compound	space group	case	method	result	lab value
BiSbSe2Te	#160	-0.75% biaxial strain in the (0001) plane	LDA (VWN)	theoretical energy band gap 0.29 eV	unstrained BiSbSe2Te (alloy, R-3m): band gap = 0.26 eV (5 K, onset of infrared transmittance)
Cs2AlGaS4	#5	-	rev-vdW-DF2	mean atomic volume 30.8 Å³/atom	-
MgZn3O4	#121	+2.4% biaxial strain in the (001) plane	PBE0@PBE	theoretical energy band gap 3.72 eV	Mg0.25Zn0.75O (alloy, wurtzite, P63mc): band gap = 3.8 eV (film, 300 K, optical absorption)
Sn3S5Se	#156	-	PBE+D3(BJ)	electron band mass 0.36 m0	-